Simulation summary

When Mn(BF4)2 in Pnma is calculated with r2SCAN+U shifted to the HSE06 gap, the refractive index for 589 nm light polarised parallel to the a-axis is 1.39, the n_b(589 nm) is 1.38 and the refractive index n in the crystallographic c direction at λ = 589 nm is 1.38.

We ran r2SCAN shifted to the HSE06 gap with spin–orbit coupling on WSe2 in P63mc and found that its ordinary refractive index at 589 nm is 4.44 and its refractive index n in the crystallographic c direction at λ = 589 nm is 3.20. Experiment gives WSe2 (P63/mmc) a refractive index of 3.99 (at 1550 nm, in the basal plane, spectroscopic ellipsometry) and a refractive index of 4.5 (at 589 nm, only one index listed).